Formula	Space group	Functional	Effective isotropic shear modulus μ [GPa]	E_iso [GPa]	Poisson coefficient ν in the isotropic approximation	C11 [GPa]	C12 [GPa]	C13 [GPa]	experimental value
theta-copper dialuminide	-	r²SCAN+rVV10	44.8	119	0.330	200	82.6	68.7	shear modulus 41.4 GPa (4.2 K, ultrasonic pulse-echo), Young's modulus 105 GPa (body-centred tetragonal), Poisson's ratio 0.34
ZnAl2O4 spinel	Fd-3m	revTPSS	99.4	256	0.287	284	158	158	shear modulus 95.1 GPa (gahnite, Voigt-Reuss-Hill average, Brillouin scattering), Young's modulus 242 GPa (spinel, ceramic, fully dense), C11 295 GPa (spinel, single crystal, 298 K, Brillouin scattering), C12 163 GPa (spinel, single crystal, 298 K, Brillouin scattering)